Computed values

Crystal  Symmetry  Theory  Volume [Å³/atom]  measured
ordered Sr0.5Ca0.5I2  P2/m  r²SCAN+rVV10  43.0  -
Ti6Nb3Au  P2_1/m  r²SCAN  17.4  -
Sc3Ir2Ga9  Immm  r²SCAN  16.4  -
Nb2Au2Al  Cmmm  r²SCAN  17.1  -
LaPd2GaGe  P4/nmm  r²SCAN  19.5  -
La4N2Se2S  C2/m  r²SCAN  24.7  -
Cs5PaS5  C2  r²SCAN+rVV10  38.4  -
Tl3Sc3NpSe8  R-3m  r²SCAN+rVV10  27.7  -
BaCu2RhF8  C2/m  r²SCAN+U  14.3  -
TlV3O6(SeO3)2  P63  r²SCAN+rVV10  13.5  volume 13.96 Å³/atom (296 K, diffraction)
Sr3ScIn4  P4/mmm  r²SCAN  30.2  -
Dy2Ni12As7  P-6  r²SCAN  13.5  -
C14H15O22S4Sc3  P-1  r²SCAN+rVV10  10.5  -
C6H3ClN2O5  P21  r²SCAN+rVV10  11.2  volume 12.12 Å³/atom (293 K, diffraction)
PbCuAs2O7  P2_1/c  r²SCAN+U  13.9  -
FeAl (iron monoaluminide)  P2_1/m  r²SCAN  12.7  FeAl (Pm-3m): volume 12.32 Å³/atom (diffraction)
Cs2MgSn3Se8  P2_12_12_1  r²SCAN+rVV10  33.2  volume 33.29 Å³/atom (293 K, diffraction)
Zr5Sn2Si2  Cmce  r²SCAN  21.0  -
CaTi3O(PO4)3  P2_1/m  r²SCAN+U  12.4  -
Cs2Pb2S3  P2_1/c  r²SCAN+rVV10  35.2  -
AcAg4Cd2  I4/mmm  r²SCAN  21.7  -
Sc6MnIn2  P-62m  r²SCAN  22.9  -
AuSnGeTe3  P2_1/m  r²SCAN+rVV10  27.7  -
Ni6Cu2Ga  P4_2/mnm  r²SCAN  10.9  -
Rb2SnO3  Cmcm  r²SCAN  19.1  -
La2Mg4IrAu  Amm2  r²SCAN  23.8  -
ordered In0.125Ga0.75Al0.125  P4/mmm  r²SCAN  18.7  -
BaNi2Si  Pmmn  r²SCAN  19.7  -
MnFe2Al3  Pmmm  r²SCAN  13.2  -
RbCu2F4  C2/c  r²SCAN+U  15.1  -
ordered La2Ga0.5Al0.5  C2/m  r²SCAN  29.6  -
YScAl2  P4/mmm  r²SCAN  21.4  -